{"compound": "K2S3Ti", "space_group": "C2/c", "method": "r2SCAN+rVV10", "volume per atom [A^3/atom]": 25.9}
{"compound": "Al2CoO4", "space_group": "Fd-3m", "method": "r2SCAN+U", "remark": "without LO-TO splitting", "maximum zone-center phonon frequency (no LO-TO splitting) [cm-1]": 785, "lab value": "highest zone-centre phonon 751 cm⁻¹ (powder, Raman)"}
{"compound": "Co5Fe2Ti(041) surface", "space_group": "Pbam", "method": "DFT (r2SCAN)", "surface energy σ [J m⁻²]": 2.36}
{"compound": "calcite-type CMgO3", "method": "r2SCAN+rVV10", "compression modulus [GPa]": 122, "lab value": "bulk modulus 111 GPa (calcite-type rhombohedral, single crystal, single-crystal XRD under pressure)"}
{"compound": "Rh5Ga6", "space_group": "Immm", "system": "(011) surface", "method": "DFT (r2SCAN)", "WF [eV]": 4.25}
{"compound": "CoGe", "space_group": "Pm-3m", "method": "DFT (r2SCAN)", "density ρ [g/cm^3]": 8.98, "cohesive energy [eV per atom]": 4.19, "density of states at the Fermi energy [per eV per atom]": 0.248, "lab value": "CoGe (Ni3Sn4 type, C2/m): density 8.24 g/cm³ (pycnometric)"}
{"compound": "Ca4O5Sr", "space_group": "R-3m", "method": "DFT (r2SCAN)", "magnetic moment per atom [Bohr magnetons per atom]": 0.00}
{"compound": "TiZr(100) surface", "space_group": "Pmma", "system": "slab: large", "method": "DFT (r2SCAN)", "F adsorption energy (r2SCAN) [eV]": -3.031}